Mo4BP3 in P63/mmc, no. 194 | GGA-PBEsol | shear modulus 130 GPa | Young's modulus 330 GPa
sodium barium niobium oxide NaBaNb2O6 in Fm-3m, no. 225 | r²SCAN | energy of formation -2.9 eV/atom
Zn3GaAl4 in R-3m | r²SCAN | volume 16 Å³/atom
zinc beryllium oxide ZnBe7O8 in P3m1, no. 156 | r²SCAN | bulk modulus 211 GPa
titanium orthosilicate in Cmmm, no. 65 | HSE06 | energy of formation -2.9 eV/atom
silver metasilicate in P212121, no. 19 | HSE06 with spin-orbit coupling, on the junction's k-mesh | calculated band gap of the junction's crystal, with spin-orbit coupling 2.01 eV
MnCaNH in P21/m, no. 11 | HSE06 | calculated band gap 1.5 eV
lithium cobalt nickel silicide LiCo3Ni4Si14 in Immm, no. 71 | r²SCAN | shear modulus 91 GPa | Young's modulus 233 GPa
calcium cadmium phosphide CaCd2P2 in P-3m1, no. 164 | an optimally tuned hybrid (PBE-based) | tuned share of exact exchange at short range 19.0 % | spread of the Wannier function that it's tuned on 3.89 Å²
lanthanum nickel phosphide LaNi2P2 in I4/mmm, no. 139, (001) face, non-spin-polarized | r²SCAN | work function 1.9 eV
ordered Hf0.5Ti0.5O2 in Pca21, no. 29, (120) face | r²SCAN | surface energy 1.3 J/m2
Mg2ZnN2 in I4/mmm | r²SCAN for the defects, against the other code's G0W0 band edges | p-type doping limit above G0W0's valence-band top 0.31 eV | n-type doping limit below G0W0's conduction-band bottom -1.22 eV
GaMg2SbTe2 in P3m1, no. 156, start: r²SCAN, carriers: holes | G0W0@r²SCAN, with spin-orbit coupling where it matters, at 300 K | density-of-states mass of the holes by G0W0 0.43 mₑ
cesium beryllium bismuth antimonide Cs4BeBiSb in R3m, no. 160 | HSE06 | calculated least direct gap 1.65 eV | calculated band gap with spin-orbit coupling 1.29 eV
holmium cobalt oxide HoCo3O6 in C2/m, no. 12, temperature: 300 | Boltzmann equation in PET-OMat, on a structure that the potential relaxed and DFT didn't | share of the lattice thermal conductivity that is tunnelling between modes at 300 K by the Boltzmann equation in a learned potential 1.50 % | share of the heat-carrying phonons' scattering that is by four-phonon collisions at 300 K by the Boltzmann equation in a learned potential 3.8 % | free path beyond which half of the heat is carried at 300 K by the Boltzmann equation in a learned potential 22.8 nm | lattice thermal conductivity along a at 300 K by the Boltzmann equation in a learned potential 27.52 W/(m K) | lattice thermal conductivity along b at 300 K by the Boltzmann equation in a learned potential 21.73 W/(m K) | lattice thermal conductivity along c at 300 K by the Boltzmann equation in a learned potential 9.91 W/(m K)
tetragonal WSi2 in I4/mmm | r²SCAN+rVV10 | net moment 0.0 μB/atom
strontium calcium magnesium telluride Sr5Ca4MgTe10 in P2/m, no. 10 | r²SCAN | density 4.47 g/cm³ | energy above competing phases 23 meV/atom | cohesive energy 3.96 eV/atom
CsScSe2 in R-3m | r²SCAN+rVV10 | net moment 0.0 μB/atom
strontium iridium oxide SrIr2O4 in P21/m, no. 11 | r²SCAN | calculated band gap 1.9 eV
BeWSiC2 in P3m1, no. 156 | r²SCAN | volume 10 Å³/atom
ScTiB2O6 in P-1, no. 2 | HSE06 | net moment 0.0 μB/atom
Sr4Ga6O12Te in I-43m | r²SCAN | bulk modulus 80 GPa
pyrite-type zinc disulfide, temperature: 300 | HSE06 | lattice thermal conductivity along c at 300 K by the Boltzmann equation in HSE06 2.86 W/(m K)
LaCoO3 in R-3c | HSE06 | volume 11 Å³/atom; vs experimental value: LaCoO3 (Pm-3m): volume 11.15 Å³/atom (diffraction)
magnesium mercury sulfide MgHg2S3 in Imm2, no. 44 | derived from AMSET without the carriers' screening of phonons (r²SCAN's bands fitted to HSE06's, with spin-orbit coupling), and from the phonons' Boltzmann equation (r²SCAN+rVV10) | peak figure of merit with electrons at 900 K for the lattice scaled from 300 K 0.63
Ga3N2O2F11 in P21/c, no. 14, element: N | BSE on r²SCAN | depth of the N K edge's first peak under the conduction band by the Bethe-Salpeter equation 8.2 eV | linear dichroism of the N K edge 24.59 Mb
lanthanum yttrium oxide La3YO6 in R-3, no. 148 | HSE06 | calculated least direct gap 5.40 eV | calculated band gap with spin-orbit coupling 5.37 eV | density 5.75 g/cm³ | energy above competing phases 1 meV/atom
indium iridium sulfide In3Ir5S12 in Imma, no. 74 | r²SCAN+rVV10 | energy of formation -0.6 eV/atom
Sc5N4F in I4/m, no. 87 | r²SCAN | shear modulus 134 GPa | Young's modulus 322 GPa
Ni-Be-Zn compound Ni3Be2Zn in P4/mmm, no. 123 | r²SCAN | volume 10 Å³/atom
scandium titanium nitride ScTi5N6 in C2/m, no. 12 | r²SCAN | phonon-limited resistivity at 300 K along the best direction in r2SCAN 21.33 μΩ cm
MgNi2O4 in P4122 | r²SCAN+U | shear modulus 68 GPa | Young's modulus 181 GPa